Formula	Symmetry	System	measured	Theory	Remark	Result
(100)-oriented GaBP2 surface	P-4m2	15.8 Å film	-	DFT (PBE)	-	average nearest-neighbor distance 2.119 Å; distance between the top and bottom atomic planes of the slab 15.09 Å; separation of the closest pair of atoms 1.897 Å
rock-salt ZrN	Fm-3m	(001) surface, 11.4 Å film	bulk ZrN (Fm-3m): band gap = 0 eV (a metal, no gap)	DFT-LDA	-	computed bandgap 0.00 eV
(100)-oriented Ni2Rh3 surface	C2/m	3.8 Å film	-	DFT (PBE)	-	vacuum work function 4.82 eV
Hf2SSe2Te	Cm	isolated sheet, 1 layer	-	DFT-LDA	-	vacuum work function 5.14 eV
MoNbAs2	P-3m1	Ge_As center (site 2 of 2), 1 in 16	-	r2SCAN meta-GGA	-	length of lattice vector a 6.742 Å; c-axis lattice parameter 6.845 Å; mean dopant–neighbour distance over the 6 closest atoms 2.617 Å; ΔV/V (per-atom volumes) -0.059 %
Al4Sb2AsP	P-42m	-	-	GW (G0W0 from PBE)	-	computed bandgap 1.20 eV
rhombohedral InSe	-	isolated sheet, 1 layer	-	PBE+D3(BJ)	-	cleavage energy 0.31 J/m²
theta-Al2Cu	I4/mcm	(101) surface, 9.4 Å film	-	DFT-LDA	doubtful: it includes the strain energy of another functional's geometry	γ_surf 1.39 J/m²
Ni2Fe3	C2/m	-	Fe0.6Ni0.4 (alloy, Fm-3m): ordered moment = 2.44 μB (polycrystal, for Fe, 298 K, disordered, neutron scattering)	DFT (PBE)	-	DOS near EF (about ±0.4 eV) 0.942 states/eV per atom; spin polarisation near the Fermi level -38.98 %; max. atomic spin moment ms 2.622 μB
zinc-blende TiC	F-43m	-	TiC (Fm-3m): volume = 10.13 Å³/atom (diffraction)	PET-OMat-S+D3(BJ) (machine-learned potential)	-	atomic volume 12.9 Å³ per atom
Al3Na7O8	P-1	Si_Al center (site 2 of 3), 1 in 6	-	SevenNet-0+D3(BJ) (machine-learned potential)	-	substitution energy 0.21 eV
GaAlP2	P3m1	Se substituting for P (next to 3 Al and 1 Ga), 12.5% Se	-	DFT (PBEsol)	-	length of lattice vector a 3.876 Å; c-axis lattice parameter 6.359 Å; mean dopant–neighbour distance over the 4 closest atoms 2.527 Å; ΔV/V (per-atom volumes) 1.878 %
η-AuSn4	Ccce	(001) surface, 10.0 Å film	-	rev-vdW-DF2	doubtful	DOS near EF (about ±0.2 eV) 0.469 states/eV per atom
(111)-oriented Si surface	-	6.3 Å film, hydrogen-capped	-	DFT (PBEsol)	-	electron affinity χ 3.58 eV
Be3Ti	C2/m	neutral Ti vacancy (16-fold site), 36-atom cell	-	DFT (PBEsol)	-	average outward displacement of the defect's nearest neighbors -0.001 Å; largest displacement of a host atom 0.163 Å
MoTiC	P3m1	-	-	DFT (PBE)	-	DOS near EF (about ±0.2 eV) 0.632 states/eV per atom; ⟨vF⟩ 1.981 10⁵ m/s; elastic tensor component C11 397.9 GPa; elastic tensor component C12 147.5 GPa; elastic tensor component C13 114.2 GPa; elastic tensor component C33 396.8 GPa